According to DFT (r2SCAN), Cs2HgF2 (P4/nmm) has a formation energy of -2.24 eV per atom.

According to r²SCAN+rVV10, Zn(OCN)2 (C2/m, monoclinic) has a formation energy of -0.64 eV per atom.

According to r²SCAN+U, V3Tc2F15 (R32, rhombohedral) has a formation energy of -2.79 eV per atom.

At the DFT (r2SCAN) level, LiCo2O4 (P2/m, monoclinic) shows a formation energy of -1.48 eV per atom.

At the DFT (r2SCAN) level, Y3Cu4Sn4 (Immm, orthorhombic) shows a formation energy of -0.57 eV per atom.

According to r²SCAN+rVV10, PaOF3 (C2/m) has a formation energy of -3.95 eV per atom.

According to DFT (r2SCAN), NdPd2Ag5 (I4/mmm, tetragonal) has a formation energy of -0.32 eV per atom.

At the DFT (r2SCAN) level, Ba2La2Cu2ZnSiO10 (Cc, monoclinic) shows a formation energy of -2.55 eV per atom.

At the DFT (r2SCAN) level, YCo5 (Imma) shows a formation energy of -0.08 eV per atom.

According to DFT (r2SCAN), LuOCl (lutetium oxychloride) (P4/nmm, tetragonal) has a formation energy of -3.30 eV per atom. As measured, LuOCl (R-3m) has a formation enthalpy of -981 kJ/mol (powder, 298 K, oxide melt drop solution calorimetry).

According to DFT (r2SCAN), ordered Zr0.5Ti0.5Os (Fm-3m, cubic) has a formation energy of -0.65 eV per atom.

At the DFT (r2SCAN) level, La2AlNbO6 (P-1, triclinic) shows a formation energy of -3.29 eV per atom.